Simulation summary

| Formula | Symmetry | Case | Theory | Remark | Result | observed |
|---|---|---|---|---|---|---|
| graphite (carbon) | P63/mmc, #194 | - | rVV10 | - | a-axis lattice constant 2.470 Å; avg. NN distance rNN 1.426 Å | a = 2.464, c = 6.736 Å (graphite 2H) |
| ordered Mg0.5Zn0.5O(11-20) slab | P3m1, #156 | 8.2 Å slab | DFT-PBE | - | conduction band minimum below the vacuum level 3.7 eV | - |
| 3R-MoSe2 | R3m | sheet, 4 layers | DFT (LDA) | doubtful | conduction band minimum below the vacuum level 4.5 eV | - |
| NbWSe4 | Cm, #8 | two-dimensional structure, 1L | DFT-PBE | - | vacuum work function 5.3 eV | - |
| TiCrO4(100) slab | Pmn21, #31 | 5.8 Å slab | DFT (r2SCAN) | - | conduction band minimum below the vacuum level 5.5 eV | - |
| Sn3SeTe2 | P-3m1 | Sb substituting for Se, under -0.75% of biaxial strain in the (0001) plane ({111} on the underlying cubic axes), 1 in 4 | r2SCAN+rVV10 | - | computed largest energy gap near the Fermi level 0.207 eV; computed ε(lowest unoccupied) − ε(highest occupied) 0.000 eV | - |
| In3SbBi2 | P3m1, #156 | - | revPBE | - | density of electronic states g(E) within roughly 0.4 eV on either side of the Fermi level 0.115 states/eV per atom; VRH shear modulus G 15.19 GPa; aggregate Young's modulus Y (VRH) 39.05 GPa; elastic stiffness constant C11 53.39 GPa; elastic stiffness constant C12 20.34 GPa; elastic stiffness constant C13 17.24 GPa | - |
| 2H-tin disulfide | P-3m1, #164 | two-dimensional structure, 1L | HSE06@PBE | - | computed lowest direct band-gap energy E_dir 2.669 eV | bulk SnS2 (P-3m1): smallest direct gap = 2.88 eV (optical measurement) |
| In6P3SbAs2 | P31m | (10-10) surface, 6.4 Å film | PBE+D3(BJ) | doubtful: it includes the strain energy of another functional's geometry | specific surface energy 0.7 J/m² | - |
| Cs2SiCl5F | I4mm | - | r2SCAN+rVV10 | doubtful: it includes the strain energy of another functional's geometry | formation energy from the elements -2.1 eV atom⁻¹ | - |
| VNbCN | P3m1 | Pb substituting for Nb, 11.1% Pb | DFT-PBEsol | - | density of electronic states g(E) within roughly 0.4 eV on either side of the Fermi level 0.476 states/eV per atom | - |
| ferroelectric lithium niobate(11-20) slab | - | 10.3 Å slab | DFT-PBE | - | computed VBM–CBM gap 3.1 eV | bulk LiNbO3 (trigonal, R3c): band gap = 4.0 eV |
| ordered Mg0.2Zn0.8S | R3m, #160 | - | HSEsol | - | computed lowest direct band-gap energy E_dir 3.351 eV | - |
| ordered Sn0.5Ge0.5F2 | C2221, #20 | - | SevenNet-0 (machine-learned potential) | - | mean atomic volume 18 Å^3/atom | - |
| RuCo3Al4(110) slab | P4/mmm, #123 | 8.1 Å slab | DFT-PBEsol | - | density of electronic states g(E) within roughly 0.2 eV on either side of the Fermi level 0.888 states/eV per atom | - |
| HfZr2SiO8 | I-4, #82 | Si_{Zr}^× (8-fold site), relative to the pure elements, supercell of 24 atoms | MACE-MPA-0 (machine-learned potential) | - | defect formation energy 6.0 eV | - |
| ordered CdTe0.75Se0.125S0.125 | F-43m, #216 | - | DFT-PBEsol | - | mean atomic volume 32 Å^3/atom | - |
| AlB2-type TaB2 | P6/mmm | - | LDA+SOC | - | density of electronic states g(E) within roughly 0.2 eV on either side of the Fermi level 0.320 states/eV per atom; Fermi velocity averaged over the Fermi surface 8.761 10⁵ m/s | - |
| zinc-blende GaP | F-43m | Te substituting for P, 1 in 27 | DFT (r2SCAN) | - | computed largest energy gap near the Fermi level 1.829 eV; computed ε(lowest unoccupied) − ε(highest occupied) 0.000 eV | undoped GaP (F-43m): band gap = 2.26 eV (approximate) |
| PtCdPb | - | (110) surface slab, around 9 Å in thickness | revPBE | - | density of electronic states g(E) within roughly 0.2 eV on either side of the Fermi level 0.463 states/eV per atom | - |
| ordered CaSe0.5Te0.5(11-20) slab | R3m, #160 | 4.7 Å slab | DFT (r2SCAN) | - | computed VBM–CBM gap 3.0 eV | - |
| ordered SnS0.5Se1.5 | P3m1, #156 | Bi_{Sn} (next to 6 Se), 12.5% Bi-doped | hybrid DFT (HSE06) | doubtful | total magnetic moment per cell 0.500 μ_B; max. atomic spin moment ms 0.052 μ_B | - |
| lead sulfide (PbS) | P63mc, #186 | (10-10) facet, 3.6 Å slab | DFT-PBE | - | VBM depth below vacuum 4.2 eV | PbS (Fm-3m): ionisation energy = 5 eV (photoemission threshold) |
| sodium stannate (Na2SnO3) | C2/c, #15 | - | PW91 | doubtful: it includes the strain energy of another functional's geometry | formation energy from the elements -1.8 eV atom⁻¹ | Na2SnO3 (phase not stated): formation enthalpy = -276 kcal/mol, or -1.99 eV/atom (298 K) |
| ordered TaMo0.5W0.5S4 | - | two-dimensional structure | WC | doubtful: it includes the strain energy of another functional's geometry | mixing energy relative to isostructural TaWS4 and TaMoS4 sheets -0.758 meV/atom | - |
| La2Mn3AuSi4 | C222 | Zn substituting for Mn (site 3 of 3), 1 in 9 | DFT (LDA) | - | substitution energy 0.0 eV | - |
| In3GaScAlN6 | Cm | - | hybrid DFT (HSE06) | doubtful: it includes the strain energy of another functional's geometry | mixing enthalpy with respect to Cm In3GaAl2N6 and Cm In3GaSc2N6 16.69 meV/atom | - |
| Ti2VC3 | Immm, #71 | - | GFN1-xTB (tight binding) | - | mean atomic volume 9 Å^3/atom | - |
| HfTiSi2 | P21/m | (010) surface, 5.6 Å film | optB88-vdW | - | density of electronic states g(E) within roughly 0.2 eV on either side of the Fermi level 0.497 states/eV per atom | - |
| ordered CrMo0.5W0.5N2 | P2/m, #10 | - | DFT (r2SCAN) | - | mean atomic volume 9 Å^3/atom | - |
| MgCrO4 | I41/amd | (110) surface, 9.4 Å film | DFT (r2SCAN) | doubtful | specific surface energy 0.7 J/m² | - |
| Ti4C3N | R-3m | neutral N vacancy, 32-atom cell | DFT (r2SCAN) | - | density of electronic states g(E) within roughly 0.4 eV on either side of the Fermi level 0.214 states/eV per atom | - |